Q: What does DFT-HSE06 give for FeRu$_2$Ir$_8$ [Cm] (remark: not the ground state)?
A: The net spin moment is 0.3 Bohr magnetons per atom.

Q: What does r2SCAN+SOC give for Cd on the Al site in Sr$_3$Al$_2$Si$_2$ [C2/m] (1 in 10)?
A: The density of states within about 0.4 eV of the Fermi energy is 0.290 states/eV per atom.

Task: estimate the r2SCAN+SOC result for Ga on the Ge site in AgCuHgGeTe$_4$ [I$\bar{4}$] (1 in 4) (remark: doubtful: it includes the strain energy of another functional's geometry).
Answer: substitution energy E$_{sub}$ -0.9 eV

Task: estimate the r2SCAN+D3(BJ) result for an isolated sheet of beta-copper monoiodide [P$\bar{3}$m1] (3 layers).
Answer: cleaving energy 0.3 J/m2

Task: estimate the r2SCAN-L result for BaCa$_2$Sn [Cmcm].
Answer: density of states within about 0.2 eV of the Fermi energy 0.410 states/eV per atom

Q: What does DFT-r2SCAN give for Ni$_2$Cu [C2/c]?
A: The cell volume per atom is 11 Å³/atom.

Task: estimate the DFT-HSE06 result for the (010) surface of CdZnS2 [Cm] (3.9 Å film).
Answer: theoretical energy gap 3.4 eV

Q: What does DFT-HSE06 give for a neutral Mg vacancy (12-fold site) in BaMg2 [P63/mmc] (36-atom cell)?
A: The density of states within about 0.4 eV of the Fermi energy is 0.687 states/eV per atom.

Q: What does MACE-MPA-0 (machine-learned potential) give for InSb$_3$Se$_6$ [P2$_1$/m]?
A: The lowest zone-center optical phonon frequency (negative if imaginary) is 17.78 cm^-1.

Task: estimate the r2SCAN+D3(BJ) result for S substituting for F in BaMgBiF [P4/nmm] (1 in 8).
Answer: substitution energy E$_{sub}$ 4.3 eV

Q: What does r2SCAN+D3(BJ) give for Mg$_6$S$_5$Se (010) [C2/m] (16.6 Å film) (remark: doubtful: it includes the strain energy of another functional's geometry)?
A: The E$_{surf}$ is 1.3 J/m2.

Q: What does PBEsol+DMFT give for the (110) surface of K2MnHgCl6 [P-1] (7.2 Å film) (remark: not the ground state)?
A: The maximum long-time d-shell magnetic moment in the paramagnetic phase is 4.853 Bohr magnetons and the maximum instantaneous local moment of a d shell is 4.867 Bohr magnetons.

Task: estimate the DFT (LDA) result for Zn on the Cu site in Pt$_3$CuAl$_2$ [P4/mmm] (1 in 4) (remark: doubtful: it includes the strain energy of another functional's geometry).
Answer: substitution energy E$_{sub}$ -0.7 eV

Q: What does HISS give for Co$_2$Pt$_2$Cu (010) [Imm2] (3.6 Å film) (remark: doubtful)?
A: The work function is 4.7 eV.

Experimentally, Ti2Ni (Fd-3m) has a volume of 15.11 Å³/atom (diffraction).
Task: estimate the SevenNet-0 (machine-learned potential) result for Ti2Ni [Cmcm].
Answer: cell volume per atom 15 Å³/atom

Task: estimate the r2SCAN-L result for a neutral Mn vacancy in Ta$_3$Mn [Pm$\bar{3}$n] (32-atom cell).
Answer: density of states within about 0.4 eV of the Fermi energy 0.999 states/eV per atom

Q: What does OFR2 give for a neutral Ba vacancy in Ba$_2$HfMoO$_6$ [Fm$\bar{3}$m] (40-atom cell)?
A: The density of states within about 0.4 eV of the Fermi energy is 0.398 states/eV per atom, the DOS spin polarization near E$_F$ is 31.93 %, the net μ$_{spin}$ per cell is 2.577 Bohr magnetons and the largest on-site spin moment is 0.516 Bohr magnetons.

Q: What does DFT (LDA) give for a neutral O vacancy (next to 3 Mg and 3 Ni) in Mg2NiO3 [P-3m1] (54-atom cell)?
A: The net μ$_{spin}$ per cell is 16 Bohr magnetons and the largest on-site spin moment is 1.500 Bohr magnetons.

Task: estimate the DFT-HSE06 result for a neutral O vacancy (site 1 of 4) in Sn3GeO8 [Pmmm] (24-atom cell).
Answer: theoretical max. energy gap near E$_F$ 1.504 eV and theoretical gap between the highest occupied and lowest unoccupied levels 1.504 eV

Q: What does DFT-HSE06 give for a neutral As vacancy in Sr$_5$BiAs$_2$ [I4/mcm] (32-atom cell, from the pure elements) (remark: doubtful: it includes the strain energy of another functional's geometry)?
A: The formation energy E$_f$ is 3.6 eV.

Task: estimate the OFR2 result for Mg$_2$ScSn$_3$ [Cmmm] (remark: doubtful: it includes the strain energy of another functional's geometry).
Answer: formation enthalpy -0.3 eV atom⁻¹

Task: estimate the r2SCAN+SOC result for Hf$_2$Ta$_3$VC$_6$ [P3m1].
Answer: density of states within about 0.4 eV of the Fermi energy 0.289 states/eV per atom

In the lab, Mg0.5Zn0.5O (alloy) shows a band gap of 4.5 eV (film, metastable solid solution).
Q: What does DFT (LDA) give for the (100) surface of MgZnO2 [Pmmn] (9.0 Å film)?
A: The theoretical energy gap is 1.0 eV.

Task: estimate the DFT-HSE06 result for MgHg$_2$Zn$_2$Te$_5$ [Imm2].
Answer: unit-cell edge length a 4.499 Å, b 4.505 Å, lattice constant c 31.99 Å, mass per unit volume 6.116 g/cm³, average nearest-neighbour interatomic distance 2.747 Å and shortest interatomic distance 2.684 Å

Q: What does DFT-PBEsol give for CaIrO3-type NaCoF$_3$ (110) (11.4 Å film) (remark: doubtful: the cell isn't fully relaxed)?
A: The work function is 4.4 eV.

Task: estimate the DFT-PBEsol result for neutral antisite Te on the Se sublattice in CdGa$_2$Se$_2$Te$_2$ [C2] (35-atom cell).
Answer: theoretical max. energy gap near E$_F$ 1.037 eV and theoretical gap between the highest occupied and lowest unoccupied levels 1.037 eV

Q: What does DFT-HSE06 give for Pb on the Na site (site 2 of 2) in ordered Na$_{0.75}$Li$_{0.25}$I [Cmmm] (1 in 12) (remark: doubtful: two programs disagree under PBEsol)?
A: The largest on-site spin moment is 0.457 Bohr magnetons.

Q: What does DFT (LDA) give for a neutral Zn interstitial in Cu2ZnSnS4 [P-42c] (32-atom cell, from the pure elements) (remark: doubtful: it includes the strain energy of another functional's geometry)?
A: The formation energy E$_f$ is 1.1 eV.

Q: What does DFT-PBEsol give for Mg on the Mo site in β-Mn-type Mo$_3$Al$_2$C (1 in 12)?
A: The density of states within about 0.4 eV of the Fermi energy is 0.546 states/eV per atom.

Q: What does r2SCAN+rVV10 give for Ti substituting for V (13-fold site) in a sheet of V3S2 (16.7% Ti)?
A: The density of states within about 0.4 eV of the Fermi energy is 0.660 states/eV per atom.

Task: estimate the DFT-HSE06 result for Te on the S site (site 2 of 3) in ordered Hg$_{0.25}$Zn$_{0.75}$S [Pmn2$_1$] (1 in 16).
Answer: unit-cell edge length a 7.901 Å, b 6.817 Å, lattice constant c 6.476 Å, ⟨d$_{NN}$⟩ (dopant site, 4-fold coordination) 2.635 Å and change in average atomic volume 2.321 %

Task: estimate the SOGGA result for a (110)-oriented surface of CoB (cobalt monoboride) [I4$_1$/amd] (5.2 Å film).
Answer: density of states within about 0.2 eV of the Fermi energy 0.701 states/eV per atom